Calculated properties

Formula & Space group & System & experiment & Theory & Remark & Result \\
\hline
C3NTi4 & Pm-3m, No. 221 & - & - & DFT (PBEsol) & - & formation energy -1.31 eV/atom \\
CsCl-type MnPd & - & (001) in-plane biaxial strain of +1.5%, no out-of-plane cell relaxation & - & SCAN & - & magnetic moment 0.00 μB/atom \\
CdO2Zn & R-3m, No. 166 & - & - & DFT (PBE) & - & density 7.332 g/cm³; mean distance to the nearest neighbour 2.242 Å; lattice constant a 3.212 Å; lattice constant c 15.96 Å; shortest distance from Cd to another atom 2.372 Å \\
Co5La & Cccm, No. 66 & ε_[010] = -1.2%, uniaxial & unstrained Co5La (P6/mmm): volume 14.96 Å³/atom (diffraction) & DFT-LDA & - & volume 13.1 Å³/atom \\
O4PbSn3 & - & freestanding sheet & - & rSCAN & doubtful & electron affinity 2.74 eV \\
MnTi2O4 & I-4m2 & on the lattice of MnCr2O4 & - & DFT (PBE) & - & magnetic moment 0.10 μB/atom \\
SbI3Cl8 & P-1 & - & - & PBE+D3 & - & calculated smallest direct gap 1.005 eV \\
Sc8O8STe3 & P4/mmm & - & - & DFT (PBEsol) & - & density 4.881 g/cm³; mean distance to the nearest neighbour 2.302 Å; lattice constant a 3.655 Å; lattice constant c 22.98 Å; mean distance from the Sc site to its 4 nearest neighbours 2.078 Å \\
In3Ga5Se8 & - & sheet, -1% biaxial strain in its plane & - & DFT (PBE) & - & electron affinity 4.12 eV \\
FTaV & Cm, No. 8 & (001) biaxial strain, ε = +3% & - & DFT-LDA & - & longest distance from V to its first shell of neighbours 2.203 Å; strain normal to the (001) plane -2.112 % \\
K2CuSb & Cmcm & - & - & r2SCAN meta-GGA & - & volume 32.5 Å³/atom \\
W3Mo5N8 & Pmm2 & Pmm2 order with 56% unlike pairs & - & PET-OMat-S (machine-learned potential) & - & bulk modulus 367 GPa \\
GaIn2Sb3 & P3m1, No. 156 & (10-10) biaxial strain, ε = +4.5% & - & DFT-LDA & - & calculated band gap 0.00 eV \\
FeNbS2Se2 & P-6m2 & - & - & rVV10 & - & volume 19.7 Å³/atom \\
AsB3P2 & I-4m2, No. 119 & ε_[100] = -1%, uniaxial & - & DFT-LDA & - & hole mass (harmonic mean over directions) 0.263 m_e; energy relative to the unstrained cell 1.437 meV/atom; uniaxial stress, positive in tension -3.784 GPa \\
CdHgTe2 & P3m1 & - & - & DFT-LDA & without LO-TO splitting & highest zone-center phonon 152 cm-1 \\
CoO5SrY2 & Immm, No. 71 & FM ordering & - & DFT (PBEsol) & - & formation energy -2.79 eV/atom \\
Ge2Si3 & C2/m, No. 12 & - & - & DFT (PBEsol) & - & volume 21.2 Å³/atom \\
CaMnO2 & I4_1/amd, No. 141 & - & - & BLYP & - & largest spin moment on one atom 4.397 μB \\
zinc blende InP & F-43m, No. 216 & ε_[110] = +0.75%, uniaxial & unstrained InP (zinc-blende, F-43m): band gap 1.29 eV & GW (G0W0 from LDA) & - & calculated smallest direct gap 1.119 eV \\
Sc4AlN5 & R-3m & +1.2% uniaxial strain along [0001] & - & WC & doubtful: the gap is so narrow that the bands may be crossed or inverted & calculated band gap 0.11 eV \\
Mn2O3Pt & P-3m1, No. 164 & in the Mn2NiO3 lattice & - & DFT (PBEsol) & - & mean distance to the nearest neighbour 2.032 Å; mean distance from the Pt site to its 6 nearest neighbours 2.503 Å \\
BaMnPSb & I4/mmm, No. 139 & - & - & DFT (PBE) & - & magnetic moment 0.00 μB/atom \\
HfZr2CN2 & P3m1 & +1.2% uniaxial strain along [0001] & - & DFT (PBEsol) & - & volume 12.0 Å³/atom \\
Ba2HfO6Zr & P4/mmm, No. 123 & P4/mmm symmetry prior to optimization & - & DFT (PBE) & - & formation energy -3.34 eV/atom \\
FeGe2NiO6 & R-3, No. 148 & - & - & MACE-MPA-0 (machine-learned potential) & not the ground state; without LO-TO splitting & highest zone-center phonon 611 cm-1 \\
CoFeNi3Pt3 & P-4m2, No. 115 & - & - & MACE-MPA-0 (machine-learned potential) & - & formation energy -0.12 eV/atom \\
tetragonal IrV & - & (001) biaxial strain, ε = -0.75% & - & DFT (PBE) & without LO-TO splitting & highest zone-center phonon 241 cm-1 \\
CsCl-type TiZn & - & - & - & DFT-LDA & - & bulk modulus 139 GPa \\
Cu2FeSe4Sn & Fmm2, No. 42 & - & - & PW91 & - & density of states within about 0.4 eV of the Fermi level 0.412 states/eV per atom; largest spin moment on one atom 3.022 μB \\
PtRhNiAl3 & P3m1 & - & - & SevenNet-0 (machine-learned potential) & without LO-TO splitting & highest zone-center phonon 266 cm-1 \\
Hf3O8Zr & P-4m2, No. 115 & - & - & WC & doubtful: it includes the strain energy of another functional's geometry & formation energy -3.58 eV/atom \\